Calculated properties

| Formula | Symmetry | Case | Functional | Remark | Result | experiment |
|---|---|---|---|---|---|---|
| PdNi intermetallic | Pmmn, No. 59 | antiferromagnetic order between adjacent (110) planes | PBE | doubtful | D(E) averaged from about 0.4 eV below to about 0.4 eV above E_F 1.888 states/eV per atom | - |
| diamond (C) | - | (111)-plane biaxial strain: -1% | non-SCC DFTB (tight binding) | - | minimum optical phonon frequency ω_min at the Γ point (imaginary modes negative) 1381 cm-1 | - |
| SrCaNi5Zn5 | Cmm2 | - | MACE-MPA-0 (machine-learned potential) | - | K_0 80 GPa | - |
| GeSi5C6 | P3m1 | - | GFN1-xTB (tight binding) | - | calculated bandgap energy 2.33 eV | - |
| sudovikovite (PtSe2) | - | - | LDA | - | C33 63.43 GPa; C44 48.18 GPa | PtSe2 (layered, P-3m1): C33 = 31.8 GPa (film, low-frequency Raman and coherent phonon spectroscopy) |
| barium mercury hydride (Ba2HgH6) | I4/mmm, No. 139 | - | r2SCAN | - | direction-averaged hole mass m_h (harmonic mean) 0.273 m₀ | - |
| HfGeTi2O8 | P2 | - | PBEsol | - | ρ 5.575 g/cm3; average distance from each atom to its closest neighbor 1.920 angstrom; length of lattice vector a 5.357 angstrom; cell parameter along the b axis 5.362 angstrom; c 5.603 angstrom; cell angle beta (conventional cell) 118.5 ° | - |
| magnesium zinc chloride (MgZnCl4) | C2/m, No. 12 | (100)-plane biaxial strain: -1.6% | r2SCAN+D4 | doubtful | direction-averaged hole mass m_h (harmonic mean) 1.310 m₀ | - |